First-principles data

[DFT (PBE)] Ti3W2NiSi3 [Amm2]: volume = 14.6 Å³/atom
[DFT (PBE)] K4LiBi2 [R-3m]: volume = 40.6 Å³/atom
[r2SCAN meta-GGA] LaRh4Al6 [P-6m2]: volume = 16.5 Å³/atom
[r2SCAN+rVV10] NiTe (nickel monotelluride) [R-3m]: volume = 21.0 Å³/atom [observed: NiTe (P63/mmc): volume = 18.45 Å³/atom (diffraction)]
[r2SCAN+rVV10] Ba5Ta4S15 [C2/m]: volume = 24.3 Å³/atom
[DFT (PBE)] PtBeSi [Pnma]: volume = 13.4 Å³/atom
[r2SCAN+rVV10] NbI2Cl3 [C222_1]: volume = 30.4 Å³/atom
[r2SCAN meta-GGA] Nb2O5 [Pbam]: volume = 12.3 Å³/atom [observed: Nb2O5 (C2/c): volume = 11.91 Å³/atom (diffraction)]
[r2SCAN+rVV10] Rb2CS3 [Fmm2]: volume = 33.9 Å³/atom
[r2SCAN+rVV10] KOH (caustic potash) [Cmc2_1]: volume = 13.2 Å³/atom [observed: KOH (P21/c): volume = 14.04 Å³/atom (diffraction)]
[HSE06+D3] SrHfP2 [R-3m]: volume = 21.6 Å³/atom
[r2SCAN meta-GGA] RbMgH3 [Pm-3m]: volume = 13.8 Å³/atom
[r2SCAN+rVV10] BaSb2S4 [Imm2]: volume = 27.0 Å³/atom [observed: BaSb2S4 (P21/c): volume = 26.58 Å³/atom (diffraction)]
[optB86b-vdW] Bi2BrCl [C2/m]: volume = 32.3 Å³/atom
[r2SCAN meta-GGA] KGeIO6 [P312]: volume = 14.7 Å³/atom
[r2SCAN meta-GGA] BaNiPH [P4/mmm]: volume = 18.6 Å³/atom
[r2SCAN+rVV10] RbGaBr4 [Pnma]: volume = 34.9 Å³/atom
[r2SCAN+rVV10] RbKPtTe2 [Imm2]: volume = 33.2 Å³/atom
[r2SCAN+rVV10] ScAuGe [P6_3mc]: volume = 18.4 Å³/atom [observed: volume = 18.34 Å³/atom (diffraction)]
[r2SCAN+rVV10] CdInGaS4 [R3m]: volume = 23.0 Å³/atom [observed: CdInGaS4 (P3m1): volume = 24.13 Å³/atom (diffraction)]
[r2SCAN meta-GGA] In2TiO5 (indium titanate) [Pnma]: volume = 11.9 Å³/atom
[HSE06+D3] tetragonal CsPb2Br5 [I4/mcm]: volume = 32.6 Å³/atom
[r2SCAN meta-GGA] Zr4RhCu [I422]: volume = 19.3 Å³/atom
[r2SCAN meta-GGA] Na2TiMo2O9 [P3c1]: volume = 12.0 Å³/atom